Relaxed structures from a DFT study of interstitial Ag in Ga2O3 (R-3c)

They can include metastable forms and reference structures, such as a clean host or a free molecule. Learned potentials proposed many of the starting structures, and made any amorphous part.

A periodic cell (AgGa32O48, net moment 1 μB), relaxed in DD-RSH-CAM with forces of up to 0.15 eV/Å left:
81
Lattice="-4.9855 -8.6352 0 -9.971 0 0 -4.9855 -2.8784 -8.9624" pbc="T T T"
Ga -14.968 -8.645 -8.682
Ga -12.445 -4.312 -8.69
Ga -7.481 -4.296 -8.653
Ga -9.973 -8.624 -8.488
O -6.52 -5.832 -7.981
O -14.16 -7.063 -7.926
O -14.203 -4.428 -7.937
O -6.766 -2.682 -7.888
O -8.988 -10.078 -7.774
O -14.002 -10.048 -7.829
O -16.694 -8.772 -7.837
O -11.719 -8.732 -7.79
O -9.211 -7.044 -7.787
O -11.469 -5.733 -7.849
O -9.205 -4.422 -7.81
O -11.723 -2.751 -7.823
Ga -12.451 -7.158 -6.998
Ga -7.475 -7.211 -7
Ga -5.029 -2.875 -7.03
Ga -9.988 -2.846 -7.017
Ga -14.974 -5.788 -6.782
Ga -17.477 -10.078 -6.391
Ga -12.475 -10.024 -6.432
Ga -9.968 -5.732 -6.412
O -5.999 -4.171 -6.001
O -15.932 -7.236 -5.681
O -13.181 -5.858 -5.656
O -15.75 -10.199 -5.591
O -10.735 -10.179 -5.575
O -13.237 -8.472 -5.584
O -8.252 -8.496 -5.577
O -10.952 -7.169 -5.594
O -8.23 -5.882 -5.564
O -10.714 -4.168 -5.594
O -13.491 -2.898 -5.551
O -8.517 -2.786 -5.616
Ga -7.583 -4.211 -4.88
Ga -14.974 -8.641 -4.782
Ga -9.996 -8.59 -4.768
Ga -12.417 -4.293 -4.746
Ag -5.173 -5.388 -4.457
Ga -12.461 -7.195 -4.173
Ga -9.988 -2.838 -4.182
Ga -7.539 -7.208 -4.139
Ga -4.922 -2.72 -4.101
O -11.484 -8.639 -3.361
O -6.482 -8.616 -3.364
O -9.267 -7.3 -3.35
O -11.725 -5.611 -3.367
O -8.987 -4.295 -3.394
O -6.691 -3.041 -3.416
O -9.205 -1.295 -3.36
O -14.166 -7.327 -3.278
O -11.677 -2.96 -3.343
O -4.194 -1.212 -3.329
O -3.917 -4.158 -3.193
O -6.815 -5.793 -3.082
Ga -9.984 -5.73 -2.55
Ga -7.463 -1.449 -2.552
Ga -2.47 -1.402 -2.507
Ga -4.957 -5.836 -2.163
Ga -7.473 -4.357 -1.951
Ga -14.924 -8.648 -1.945
Ga -9.975 -8.606 -1.926
Ga -12.46 -4.276 -1.902
O -10.718 -4.449 -1.169
O -8.209 -2.759 -1.18
O -13.195 -8.768 -1.107
O -8.236 -8.738 -1.124
O -10.747 -7.062 -1.113
O -8.494 -5.755 -1.082
O -3.244 -2.7 -1.08
O -10.946 -1.417 -1.141
O -5.951 -1.441 -1.127
O -5.692 -7.124 -0.981
O -13.412 -5.73 -1.006
O -5.748 -4.455 -1.031
Ga -9.956 -2.871 -0.459
Ga -12.45 -7.21 -0.252
Ga -7.496 -7.187 -0.286
Ga -4.973 -2.861 -0.269

A periodic cell (AgGa32O48, charge -1), relaxed in DD-RSH-CAM with forces of up to 0.12 eV/Å left:
81
Lattice="-4.9855 -8.6352 0 -9.971 0 0 -4.9855 -2.8784 -8.9624" pbc="T T T"
Ga -14.963 -8.644 -8.676
Ga -12.437 -4.315 -8.688
Ga -7.461 -4.296 -8.628
Ga -9.972 -8.625 -8.507
O -6.518 -5.877 -8.021
O -14.16 -7.066 -7.91
O -14.186 -4.43 -7.948
O -6.772 -2.64 -7.931
O -8.985 -10.075 -7.777
O -14.008 -10.048 -7.831
O -16.687 -8.775 -7.827
O -11.721 -8.716 -7.804
O -9.209 -7.048 -7.793
O -11.462 -5.733 -7.838
O -9.193 -4.421 -7.8
O -11.715 -2.752 -7.829
Ga -12.453 -7.156 -6.99
Ga -7.478 -7.215 -6.991
Ga -5.025 -2.869 -7.031
Ga -9.988 -2.845 -7.013
Ga -14.977 -5.779 -6.773
Ga -12.476 -10.02 -6.455
Ga -17.472 -10.082 -6.384
Ga -9.976 -5.737 -6.405
O -6.074 -4.197 -6.187
O -15.933 -7.232 -5.664
O -15.741 -10.194 -5.591
O -10.746 -10.182 -5.591
O -13.237 -8.48 -5.588
O -8.252 -8.503 -5.574
O -10.949 -7.182 -5.597
O -13.187 -5.871 -5.634
O -8.25 -5.901 -5.573
O -10.722 -4.169 -5.591
O -13.465 -2.891 -5.566
O -8.522 -2.778 -5.622
Ga -7.568 -4.205 -4.916
Ga -14.971 -8.635 -4.777
Ga -9.999 -8.609 -4.77
Ga -12.434 -4.298 -4.726
Ag -5.286 -5.282 -4.474
Ga -12.461 -7.189 -4.178
Ga -9.984 -2.84 -4.178
Ga -7.539 -7.204 -4.131
Ga -4.941 -2.761 -4.078
O -11.486 -8.632 -3.358
O -6.489 -8.623 -3.361
O -11.698 -5.628 -3.367
O -8.991 -4.303 -3.4
O -6.74 -2.992 -3.353
O -9.218 -1.288 -3.353
O -14.168 -7.329 -3.296
O -9.269 -7.314 -3.349
O -11.662 -2.952 -3.332
O -4.205 -1.23 -3.327
O -3.852 -4.204 -3.157
O -6.828 -5.854 -3.004
Ga -9.973 -5.735 -2.554
Ga -7.48 -1.428 -2.538
Ga -2.476 -1.406 -2.502
Ga -4.928 -5.822 -2.201
Ga -7.465 -4.345 -1.967
Ga -14.93 -8.639 -1.949
Ga -9.977 -8.608 -1.929
Ga -12.439 -4.279 -1.874
O -10.703 -4.455 -1.167
O -8.213 -2.76 -1.155
O -13.196 -8.763 -1.111
O -8.237 -8.733 -1.137
O -10.745 -7.065 -1.109
O -8.501 -5.744 -1.07
O -3.236 -2.69 -1.069
O -10.943 -1.41 -1.132
O -5.943 -1.43 -1.101
O -5.665 -7.114 -0.983
O -13.399 -5.74 -0.992
O -5.734 -4.446 -1.032
Ga -9.954 -2.87 -0.45
Ga -7.486 -7.178 -0.321
Ga -4.965 -2.859 -0.264
Ga -12.443 -7.213 -0.244

A periodic cell (AgGa32O48, charge +1), relaxed in HSE06 with forces of up to 0.36 eV/Å left:
81
Lattice="-4.9855 -8.6352 0 -9.971 0 0 -4.9855 -2.8784 -8.9624" pbc="T T T"
Ga -9.976 -8.649 -8.676
Ga -12.473 -4.298 -8.683
Ga -7.454 -4.31 -8.684
Ga -14.955 -8.629 -8.475
O -11.71 -8.792 -7.868
O -9.163 -7.055 -7.945
O -11.492 -5.785 -7.937
O -6.475 -5.742 -7.859
O -9.232 -4.399 -7.941
O -11.729 -2.728 -7.864
O -13.969 -10.083 -7.799
O -9 -10.064 -7.828
O -16.706 -8.758 -7.797
O -14.189 -7.047 -7.791
O -14.183 -4.44 -7.828
O -6.725 -2.758 -7.831
Ga -12.446 -7.224 -7.031
Ga -7.452 -7.171 -7.019
Ga -10.003 -2.862 -7.024
Ga -4.988 -2.879 -7.024
Ga -9.947 -5.744 -6.793
Ga -17.466 -10.057 -6.413
Ga -12.475 -10.091 -6.412
Ga -14.932 -5.753 -6.405
O -10.944 -7.349 -5.78
O -8.145 -5.832 -5.727
O -10.825 -4.113 -5.732
O -15.723 -10.186 -5.601
O -10.752 -10.247 -5.604
O -13.238 -8.519 -5.594
O -8.247 -8.479 -5.578
O -15.923 -7.195 -5.595
O -13.18 -5.893 -5.575
O -5.711 -4.195 -5.6
O -8.477 -2.899 -5.583
O -13.465 -2.845 -5.601
Ga -9.985 -8.714 -4.803
Ga -14.965 -8.64 -4.778
Ga -12.519 -4.27 -4.784
Ga -7.43 -4.299 -4.789
Ag -10.055 -5.81 -4.484
Ga -12.545 -7.222 -4.167
Ga -7.43 -7.231 -4.168
Ga -4.993 -2.881 -4.185
Ga -9.961 -2.823 -4.178
O -6.483 -8.669 -3.364
O -11.462 -8.603 -3.392
O -14.248 -7.324 -3.359
O -6.748 -5.617 -3.379
O -4.029 -4.309 -3.364
O -11.695 -3.035 -3.381
O -6.716 -2.989 -3.364
O -9.198 -1.281 -3.362
O -4.228 -1.32 -3.37
O -9.092 -7.371 -3.203
O -11.843 -5.684 -3.202
O -8.985 -4.217 -3.244
Ga -2.482 -1.455 -2.556
Ga -7.471 -1.413 -2.555
Ga -5.007 -5.757 -2.548
Ga -9.947 -5.745 -2.173
Ga -14.96 -8.635 -1.939
Ga -9.936 -8.634 -1.942
Ga -12.486 -4.339 -1.929
Ga -7.481 -4.28 -1.944
O -5.749 -4.457 -1.164
O -3.235 -2.747 -1.169
O -5.972 -1.419 -1.17
O -13.215 -8.75 -1.137
O -8.21 -8.78 -1.103
O -5.754 -7.071 -1.133
O -13.472 -5.766 -1.094
O -8.233 -2.724 -1.103
O -10.941 -1.447 -1.131
O -10.7 -7.095 -1.028
O -8.431 -5.707 -1.015
O -10.763 -4.446 -1.023
Ga -4.987 -2.874 -0.49
Ga -12.48 -7.195 -0.285
Ga -7.463 -7.21 -0.284
Ga -9.961 -2.855 -0.278

A periodic cell (AgGa32O48, charge +1), relaxed in DD-RSH-CAM:
81
Lattice="-4.9855 -8.6352 0 -9.971 0 0 -4.9855 -2.8784 -8.9624" pbc="T T T"
Ga -9.974 -8.65 -8.683
Ga -12.473 -4.299 -8.688
Ga -7.455 -4.31 -8.69
Ga -14.955 -8.629 -8.48
O -11.708 -8.789 -7.866
O -9.166 -7.056 -7.942
O -11.49 -5.782 -7.935
O -6.475 -5.743 -7.859
O -9.23 -4.402 -7.937
O -11.728 -2.729 -7.864
O -13.972 -10.081 -7.796
O -8.999 -10.065 -7.829
O -16.703 -8.757 -7.795
O -14.188 -7.05 -7.789
O -14.184 -4.44 -7.83
O -6.725 -2.758 -7.832
Ga -12.444 -7.223 -7.023
Ga -7.454 -7.171 -7.014
Ga -10.003 -2.864 -7.018
Ga -4.988 -2.879 -7.022
Ga -9.946 -5.745 -6.804
Ga -17.464 -10.057 -6.419
Ga -12.477 -10.09 -6.418
Ga -14.933 -5.755 -6.411
O -10.945 -7.336 -5.769
O -8.153 -5.837 -5.722
O -10.816 -4.119 -5.725
O -15.721 -10.187 -5.599
O -10.753 -10.248 -5.606
O -13.238 -8.518 -5.591
O -8.248 -8.482 -5.577
O -15.926 -7.196 -5.592
O -13.183 -5.891 -5.572
O -5.711 -4.195 -5.602
O -8.476 -2.898 -5.58
O -13.466 -2.844 -5.603
Ga -9.988 -8.716 -4.805
Ga -14.966 -8.64 -4.772
Ga -12.52 -4.265 -4.784
Ga -7.427 -4.301 -4.789
Ag -10.045 -5.803 -4.484
Ga -12.55 -7.221 -4.167
Ga -7.43 -7.235 -4.168
Ga -4.994 -2.881 -4.191
Ga -9.958 -2.82 -4.178
O -6.482 -8.669 -3.362
O -11.464 -8.603 -3.394
O -14.25 -7.324 -3.356
O -6.748 -5.618 -3.381
O -4.028 -4.309 -3.368
O -11.695 -3.032 -3.385
O -6.717 -2.991 -3.366
O -9.198 -1.28 -3.36
O -4.23 -1.318 -3.374
O -9.102 -7.366 -3.21
O -11.833 -5.678 -3.213
O -8.986 -4.226 -3.248
Ga -2.484 -1.455 -2.551
Ga -5.007 -5.755 -2.543
Ga -7.47 -1.414 -2.549
Ga -9.946 -5.745 -2.16
Ga -14.96 -8.635 -1.942
Ga -9.936 -8.633 -1.948
Ga -12.484 -4.341 -1.937
Ga -7.482 -4.282 -1.949
O -5.749 -4.454 -1.166
O -3.237 -2.75 -1.172
O -5.969 -1.421 -1.171
O -13.214 -8.752 -1.136
O -8.211 -8.779 -1.103
O -5.754 -7.071 -1.133
O -13.47 -5.766 -1.095
O -8.233 -2.725 -1.103
O -10.942 -1.447 -1.131
O -10.703 -7.092 -1.031
O -8.432 -5.711 -1.018
O -10.759 -4.446 -1.026
Ga -4.986 -2.874 -0.485
Ga -12.479 -7.196 -0.279
Ga -7.462 -7.208 -0.277
Ga -9.962 -2.856 -0.272
